Calculated properties

In the lab, CaF2 (Fm-3m) shows an electronic permittivity of 2.05 (fluorite, 300 K, FT-IR reflectivity and transmittance with Lorentz fit). Within GGA-PBEsol, CaF2 (Fm-3m) (on the r2SCAN structure) (remark: on the structure from r²SCAN) is found to have an electronic dielectric constant of 2.32. When CaGeO3 (Pnma) is measured, the shear modulus is 109 GPa (perovskite, isotropic aggregate value). Within B3LYP, orthorhombic CaGeO₃ perovskite is found to have a rigidity modulus μ of the isotropic aggregate of 109 GPa, a Young's modulus (isotropic average) of 274 GPa, an isotropic Poisson's ratio of 0.253, a c11 of 317 GPa, a c12 of 121 GPa and a c13 of 102 GPa. When TiO2 (P42/mnm) is measured, the shear modulus is 111 GPa (rutile), the Young's modulus is 284.2 GPa (density 4250 kg/m3, read from graph), the Poisson's ratio is 0.27 (rutile, isotropic average), the C11 is 280 GPa (rutile, single crystal), the C12 is 176 GPa (rutile, single crystal, 293 K) and the C13 is 146 GPa (rutile, 298 K). Within GGA-PBEsol, rutile TiO2 (P42/mnm) is found to have a rigidity modulus μ of the isotropic aggregate of 112 GPa, a Young's modulus (isotropic average) of 288 GPa, an isotropic Poisson's ratio of 0.289, a c11 of 278 GPa, a c12 of 195 GPa and a c13 of 162 GPa. When ReCl3 (R-3m) is measured, a = 10.27, c = 20.37 Å. Within revTPSS, rhombohedral ReCl₃ (R3̄m) (remark: it relaxed far from the starting structure) is found to have an a of 10.230 angstrom and a c lattice constant of 27.907 angstrom. Within optB88-vdW, tetragonal TbPO₄ is found to have a rigidity modulus μ of the isotropic aggregate of 61.6 GPa, a Young's modulus (isotropic average) of 162 GPa, an isotropic Poisson's ratio of 0.318, a c11 of 280 GPa, a c12 of 29.8 GPa and a c13 of 97.3 GPa. Measurements on TaCl5 (C2/m) find a volume of 26.38 Å³/atom (193 K, diffraction). Within r2SCAN+D3, monoclinic TaCl₅ (C2/m) is found to have a volume of 26.6 Å³/atom. Experiment gives Pb2Nb2O3(SeO3)4 (C2/c) a volume of 15.45 Å³/atom (293 K, diffraction). Pb2Nb2O3(SeO3)4 (C2/c) was studied in rev-vdW-DF2, where its volume equals 15.7 Å³/atom. In experiments on Zr5Ge3 (P63/mcm), a = 8.01 Å (D8_8). Within optB86b-vdW, hexagonal Zr₅Ge₃ (P6₃/mcm) is found to have an a of 8.053 angstrom and a c lattice constant of 5.583 angstrom. In experiments on NaF (Fm-3m), a = 4.62 Å (298 K, x-ray diffraction). Within r2SCAN0, rock salt NaF is found to have an a of 4.564 angstrom. Within HSEsol, monoclinic SmK₃As₂S₈ (C2/c) is found to have an a of 10.336 angstrom, a b-axis lattice constant of 18.930 angstrom, a c lattice constant of 8.885 angstrom and a unit cell parameter beta of 117.50 degrees. half-Heusler NiHoSb (on the r2SCAN structure) was studied in DD-RSH-CAM (remark: 4f levels left out), where its computed lowest direct bandgap equals 1.35 eV. In the lab, PbCO3 (Pnma) shows a formation enthalpy of -699.1 kJ/mol (orthorhombic, 298 K). aragonite-type PbCO₃ was studied in HSEsol, where its heat of formation equals -1.44 eV/atom. In experiments on ScIr (Pm-3m), the formation enthalpy is -180 kJ/mol (give or take 0.031, by direct synthesis calorimetry). B2 ScIr (Pm-3m) (on the r2SCAN structure) was studied in RPA, where its heat of formation equals -1.08 eV/atom. As measured, SrO (Fm-3m) has a formation enthalpy of -592 kJ/mol (298 K, Kubaschewski thermochemical tables). rock salt SrO (Fm3̄m) was studied in r2SCAN+D4, where its heat of formation equals -3.02 eV/atom. Experimentally, Ag3Ba4Ge20 (Pm-3n) has a volume of 23.59 Å³/atom (diffraction). Within SCAN, cubic Ag₃Ba₄Ge₂₀ (Pm3̄n) is found to have a volume of 23.5 Å³/atom. In experiments on CsGeI3 (R3m), the band gap is 1.6 eV. Within PBEsol-1/2, rhombohedral perovskite CsGeI₃ (on the r2SCAN+rVV10 structure) is found to have a computed bandgap of 1.75 eV.